DFT results

## La2YLuO6 in #14
r2SCAN meta-GGA results
volume: 15.0 Å³/atom

## ZrTiAl6 in P-6m2
optB86b-vdW results
volume: 16.5 Å³/atom

## Al3GaSe6 in Cm
r2SCAN meta-GGA results
volume: 27.9 Å³/atom

## SrSn4Se5 in Immm, -3% uniaxial strain along [010]
DFT (PBEsol) results
volume: 26.5 Å³/atom

## Sc3NiCu2 in #65, under 4 GPa
DFT (PBEsol) results
volume: 15.5 Å³/atom

## Mg4STe3 in Cm
PBEsol+D3(BJ) results
volume: 29.2 Å³/atom

## Ba2LaTaO6 in C2/m, -3% biaxial strain in the (001) plane
DFT-LDA results
volume: 15.0 Å³/atom

## In2Al3As2Sb3 in #160
DFT (PBEsol) results
volume: 28.7 Å³/atom

## Zn2GaPN4 in I-4
AM05 results
volume: 10.6 Å³/atom

## SnPbGe3Si3 in Pm, -1.6% biaxial strain in the (001) plane
WC results
volume: 24.4 Å³/atom

## GeSbTe3 in #160
DFT-LDA results
volume: 28.9 Å³/atom

## CaCo3ZnAl in #10
DFT (PBEsol) results
volume: 14.6 Å³/atom

## BaMnSnSb in #63
r2SCAN meta-GGA results
volume: 30.2 Å³/atom

## Ca3CoC4 in #12
HSEsol results
volume: 14.9 Å³/atom

## hafnium zirconate in #31, +1.5% [100] uniaxial strain
DFT (PBEsol) results
volume: 9.9 Å³/atom

## LuScB2O6 in #148, +0.5% [0001] uniaxial strain
PET-OMat-S (machine-learned potential) results
volume: 10.8 Å³/atom

## CaZnO2 in #62
DFT (PBEsol) results
volume: 11.7 Å³/atom

## ScCN2F in #63
r2SCAN meta-GGA results
volume: 10.6 Å³/atom

## GaAl5Sb5As in #8
OFR2 results
volume: 27.9 Å³/atom

## MgZn3Si4O12 in #5
SevenNet-0 (machine-learned potential) results
volume: 14.4 Å³/atom

## scandium monoselenide in #187
DFT (PBEsol) results
volume: 19.9 Å³/atom
measured: ScSe (Fm-3m): volume = 20.09 Å³/atom (diffraction)

## GaAl4As2P3 in #119
TM results
volume: 21.1 Å³/atom

## AlB3N4 in P-43m
DFT (PBEsol) results
volume: 7.0 Å³/atom

## HfNH in F-43m
SCAN results
volume: 10.0 Å³/atom